Computed values

compound  symmetry  case  theory  remark  result  expt.
Sc<sub>4</sub>HfGeSi<sub>2</sub>O<sub>14</sub>  No. 8  on the lattice of In4HfGeSi2O14  DFT-PBEsol  -  mean electron mass 2.17 m_e  -
In<sub>3</sub>PAsSb  No. 44  -  DFT-PBEsol  -  shear modulus (Hill average) 24.87 GPa; Young's modulus (Hill average) 64.59 GPa; Poisson's ratio (Hill average) 0.298; Vickers hardness (empirical estimate) 3.756 GPa; longitudinal speed of sound in a polycrystal 4.000 km/s; transverse speed of sound in a polycrystal 2.144 km/s  -
B1 ZrN  -  -  vdW-DF-cx  -  density of states within about 0.2 eV of the Fermi level 0.324 states/eV per atom; mean Fermi velocity 10.50 10⁵ m/s; shear modulus (Hill average) 157.6 GPa; Young's modulus (Hill average) 396.1 GPa; elastic constant C11 589.0 GPa; elastic constant C12 112.8 GPa  shear modulus = 160 GPa, Young's modulus = 510 GPa (fcc), C11 = 471 GPa (rock salt), C12 = 88 GPa (295 K, neutron scattering)
In2PAs  P-4m2  +3% shear strain between [110] and [001]  MACE-MPA-0 (machine-learned potential)  -  energy relative to the unstrained cell 2.699 meV/atom; shear stress 1.030 GPa  -
MAX-phase Ti<sub>2</sub>CGe  -  -1.5% uniaxial strain along [0001]  DFT-PBEsol  -  mean transverse strain 0.413 %  -
In<sub>5</sub>PSb<sub>4</sub>  No. 160  -  DFT-PBE  -  lattice constant a 4.601 Å; lattice constant c 56.38 Å; density 5.263 g/cm³; mean distance to the nearest neighbour 2.782 Å; shortest distance from P to its first shell of neighbours 2.591 Å; longest distance from P to its first shell of neighbours 2.744 Å  -
cubic SrRuO<sub>3</sub>  -  -  DFT-r2SCAN  not the ground state  volume 12.3 Å³/atom  SrRuO3 (Pnma): volume = 12.08 Å³/atom (diffraction)
ZrTaNb<sub>2</sub>N<sub>4</sub>  No. 156  +1.2% biaxial strain in the (0001) plane  DFT (LDA)  -  computed band gap 0.00 eV  -